Computed values

r2SCAN predicts that Ni₇Cu in Fm3̄m (on the lattice of Ni7Ag) has a net magnetization of 0.63 μB per atom.
HSE06 predicts that B2 TiCo in Pm3̄m (+1% biaxial strain in the (110) plane) (remark: doubtful) has a net magnetization of 0.46 μB per atom.
HSE06 gives Mn₂CoAl in F4̄3m (+3% biaxial strain in the (110) plane) (remark: doubtful: the run may have ended in a false, metastable or unconverged electronic or spin state) a net magnetization of 2.05 μB per atom. Experimentally, unstrained Mn2CoAl (inverse Heusler, F-43m) has a saturation moment per atom of 0.5 μB.
r2SCAN predicts that ReCr₅ in P2/m (remark: doubtful) has a net magnetization of 0.08 μB per atom.
LDA gives CaReF6 in R-3 (-1% biaxial strain in the (11-20) plane) a net magnetization of 0.38 μB per atom.
r2SCAN gives RuNiGe in P4/nmm a net magnetization of 0.55 μB per atom.
r2SCAN+rVV10 predicts that ZnNi₂Cu₃ in P6/mmm (on the lattice of MgNi2Cu3) has a net magnetization of 0.00 μB per atom.
HSE06 gives Fe3Zn in Cmmm a net magnetization of 2.12 μB per atom.
r2SCAN gives NdOs₂Al₂B in P4/mmm a net magnetization of 0.57 μB per atom.
MS-PBEl gives MnSnS4 in P2/m (+1.5% shear strain between [010] and [001]) a net magnetization of 0.50 μB per atom.
LDA gives Ta₃Cr in Pm3̄n a net magnetization of 0.16 μB per atom.
PBEsol predicts that B2 CoFe in Pm3̄m has a net magnetization of 2.24 μB per atom. Measurements on it find a saturation moment per atom of 2.42 μB (magnetization).
PBE0-1/3 gives NiZrF₆ in Fm3̄m (-1.5% biaxial strain in the (001) plane) a net magnetization of 0.25 μB per atom.
WC predicts that CsKMnF₂Cl₄ in I4̄m2 has a net magnetization of 0.33 μB per atom.
LDA predicts that Fe₃Pd₂ in I4/mmm has a net magnetization of 1.66 μB per atom.
PBEsol predicts that ZnLa2VO6 in R-3 has a net magnetization of 0.10 μB per atom.
HSE06 gives MgLa₂FeSe₆ in R3̄ a net magnetization of 0.07 μB per atom.
rVV10 gives UNI in P4/nmm a net magnetization of 0.67 μB per atom.
vdW-DF-cx gives Ba₂CoSn in R3m a net magnetization of 0.06 μB per atom.
rMS-RPBEl predicts that Heusler Ru₂MnGa in Fm3̄m (remark: not the ground state) has a net magnetization of 0.54 μB per atom.
rVV10 predicts that CuRhF₄ in Cmmm has a net magnetization of 0.05 μB per atom.
r2SCAN+rVV10 gives MnSeF in P3m1 (+1.5% shear strain between [11-20] and [1-100]) a net magnetization of 1.33 μB per atom.
r2SCAN gives FeNi4 in Immm a net magnetization of 1.16 μB per atom. Measurements on FeNi4 (fcc, Fm-3m) find a saturation moment per atom of 1 μB (0 K).
rev-vdW-DF2 predicts that FeCo4Ge3 in P4/mmm has a net magnetization of 0.81 μB per atom.